DFT results

Calculations on ordered Sn0.25Si0.25Ge0.5 (space group Pmm2) (at 3 GPa) with DFT-r2SCAN yield a mean atomic volume of 23.9 Å³/atom.

With PET-OMAD-S (machine-learned potential), we obtain for RbBr2 (space group I4/mmm) a mean atomic volume of 38.6 Å³/atom.

In experiments on MgB2 (P6/mmm), the volume is 9.68 Å³/atom (diffraction). Calculations on AlB2-type MgB2 (space group P6/mmm) with DFT-HSE06 yield a mean atomic volume of 9.5 Å³/atom.

Experimentally, CaSO4 (Cmcm) has a volume of 12.71 Å³/atom (diffraction). Calculations on anhydrous calcium sulfate (space group Pmn21) with DFT-r2SCAN yield a mean atomic volume of 12.8 Å³/atom.

Calculations on Ti4PtCu (space group P4/mmm) with DFT-PBEsol yield a mean atomic volume of 15.3 Å³/atom.

Calculations on ordered ZnSe0.8Te0.2 (space group I-4m2) (-2% biaxial strain in the (100) plane) with DFT-r2SCAN yield a mean atomic volume of 23.3 Å³/atom.

With DFT-r2SCAN, we obtain for Ag3AlGa2Se6 (space group P31m) a mean atomic volume of 21.7 Å³/atom.

Calculations on MgYZn2Pb (space group I-4m2) with PET-OMat-S (machine-learned potential) yield a mean atomic volume of 22.2 Å³/atom.